According to r²SCAN, alpha-NaNH2 (Fddd) (remark: without LO-TO splitting) has a highest zone-center phonon frequency of 3457 cm-1. Measurements on it find a highest zone-centre phonon of 3258 cm⁻¹ (powder, 295 K, Raman spectroscopy).
At the r2SCAN+rVV10 level, CsRbPdC₂ (Pmn2₁, No. 31) shows a formation energy of -0.03 eV/atom.
According to r²SCAN, MnNiP (P6̄2m, No. 189) has a volume of 11.8 Å³/atom.
At the GGA-PBE level, Cu₅Sn (R32, No. 155) shows a density of 8.83 g/cm³, an energy above competing phases of 36 meV/atom, a cohesive energy of 3.43 eV/atom and a states at Fermi level of 0.32 per eV per atom.
At the HSE level, Cs₂MgHfO₄ (I4̄, No. 82) shows a calculated band gap of 5.16 eV.
At the r²SCAN level, cubic ZrO₂ shows an electronic permittivity by r2SCAN of 5.31. When it is measured, the electronic permittivity is 4.8 (cubic).
At the r²SCAN level, Y₃Pt₂Ge₂Sb (Cmcm, No. 63) shows a density of 8.89 g/cm³, a cohesive energy of 5.43 eV/atom and a states at Fermi level of 0.456 per eV per atom.
At the anisotropic Eliashberg theory in PBEsol level, HfP (Fm3̄m, No. 225) shows a superconducting temperature by anisotropic Eliashberg theory of 3.6 K.
At the r2SCAN with spin-orbit coupling level, LiGaSn (P6̄m2, No. 187) shows an inversion energy by r2SCAN (negative if inverted) of -0.29 eV.
According to DD-r2SCANH with spin-orbit coupling, K₃Au₃Bi₂ (R3̄m, No. 166) has a calculated band gap of 0.85 eV.
According to HSE, Li3ZnSbO5 (Cm) has a calculated band gap of 3.02 eV.
According to r²SCAN, Cs₂MgSe₂ (Ibam, No. 72) has a calculated least direct gap of 3.14 eV.
According to HSE, BaCuSbSe₃ (P2₁/m, No. 11) has a formation energy of -0.93 eV/atom.
At the r²SCAN level, Ba₂LaTaO₆ (C2/m, No. 12) shows a density of 7.08 g/cm³, an energy above competing phases of -31 meV/atom and a cohesive energy of 6.68 eV/atom.
According to GGA-PBEsol, YTe3 (Cmcm) has a coherence length without defects of 12623 nm, a product of λ and the phonons' mean square energy of 62 meV², a London penetration depth without defects of 39 nm and a logarithmic mean energy of the phonons that couple of 11.9 meV.
At the r²SCAN level, K₃Al₂V₃O₁₂ (Ia3̄d, No. 230) shows an electronic permittivity of 3.54, a lowest optical vibration of 86 cm⁻¹, a highest vibration at Γ, with the longitudinal shift of 932 cm⁻¹ and a width of negative permittivity between 770 and 1250 cm⁻¹ of 123 cm⁻¹.
At the DFT-LDA level, Ba₂N₃ (P1̄, No. 2) shows a volume of 21.4 Å³/atom.
At the r2SCAN+rVV10 level, MgZnGeTe₃ (R3m, No. 160) shows a volume of 29.8 Å³/atom.
At the r²SCAN level, Ca₂TiO₄ (Pnma, No. 62) (remark: without LO-TO splitting) shows a highest zone-center phonon frequency of 772 cm-1.
At the r²SCAN level, NaAu (P6₃/mmc, No. 194) shows a phonon-limited resistivity at 300 K along the best direction in r2SCAN of 8.28 μΩ cm, a ratio of the highest to the lowest resistivity by direction in r2SCAN of 2.27, a phonon-limited resistivity at 77 K by Ziman's formula in r2SCAN of 2.29 μΩ cm, a rise of the phonon-limited resistivity with temperature at 300 K in r2SCAN of 0.341 % per K, a Drude lifetime of the electrons at 300 K in r2SCAN of 14.2 fs and a plasma energy in r2SCAN of 5.82 eV.
According to HSE, Na2RuONCl5 (Pmn21) has a calculated band gap of 3.42 eV.
According to r²SCAN, Zr₄Ni₄Pb₃Bi (I4̄2m, No. 121) has a volume of 19.9 Å³/atom.
At the r²SCAN level, TbRh2In (Fm-3m) shows a formation energy of -0.83 eV/atom.
According to r²SCAN, SrMg₂Pd₂ (I4/mmm, No. 139) has a mean ε2 of the transitions between bands from 800 to 2500 nm of 27.5, a mean absorption of a small sphere in water from 700 to 1350 nm of 4.8 μm² per μm³ and a mean absorption of a small sphere in water from 400 to 700 nm of 28.7 μm² per μm³.
At the r²SCAN level, CaTiO3 (R3c) shows an electronic permittivity of 5.22, a lowest optical vibration at Γ of 107 cm⁻¹, a highest vibration at Γ, with the longitudinal shift of 831 cm⁻¹ and a mean frequency of the polar vibrations of 169 cm⁻¹. When CaTiO3 (Pnma) is measured, the electronic permittivity is 6 (square of refractive index).
At the r2SCAN, for the best-conducting or the mean polarisation level, PdInSn (Pnma, No. 62) shows an energy of the lowest plasmon for the best-conducting or the mean polarisation of 13.10 eV.
According to r²SCAN, Na2(NO2)(NO3) (P1) has a largest longitudinal piezoelectric strain coefficient of 7.8 pC/N, a largest longitudinal piezoelectric stress coefficient of 0.17 C/m², a largest longitudinal piezoelectric voltage coefficient of 174.2 mV m/N, a hydrostatic piezoelectric coefficient of 3.3 pC/N and a largest piezoelectric shear coefficient of 14.9 pC/N.
According to a calculation of effective masses (r2SCAN on HSE06's structure, without spin-orbit coupling), Ge2TeO6 (P-31m) has a mean hole mass in r2SCAN of 0.52 mₑ, a density-of-states mass of the electrons of 3.15 mₑ, an electron mass in the lightest direction of 0.53 mₑ, an electron mass in the heaviest direction of 1.08 mₑ, an electrons' distance to the next band at their edge of 0.46 eV and a density-of-states mass of the holes of 0.80 mₑ.
According to r2SCAN, from the Fermi surface, ThTc2 (P63/mmc) has a mean plasma frequency of 3.75 eV.
According to r²SCAN, Ni₂H (Pn3̄m, No. 224) has a density of 8.02 g/cm³, an energy above competing phases of 116 meV/atom, a cohesive energy of 3.77 eV/atom and a states at Fermi level of 1.18 per eV per atom.
At the anisotropic Eliashberg theory in PBEsol level, Zr₄Cu₃ (P6/mmm, No. 191) shows a superconducting temperature by anisotropic Eliashberg theory of 16.7 K.
According to r²SCAN, LaAu (Pnma, No. 62) has a net magnetic moment of 0.00 μB/atom.